{"compound": "Cs2CuF6", "space_group": "#139", "method": "r²SCAN", "energy to give off F2 [eV per molecule]": 0.85, "mass that the first step gives off as F2 [%]": 4.3}
{"compound": "F6K2Pt", "space_group": "#164", "method": "HSE06", "calculated least direct gap [eV]": 4.88}
{"compound": "BrLuS", "space_group": "#59", "expt.": "density 5.67 g/cm³ (FeOCl type, X-ray density)", "method": "r2SCAN+D4", "density [g/cm³]": 5.63, "energy above competing phases [meV/atom]": -15}
{"compound": "α-AlBr4Cu", "space_group": "#112", "expt.": "volume 29.04 Å³/atom (293 K, diffraction)", "method": "PBE", "volume [Å³/atom]": 31.6}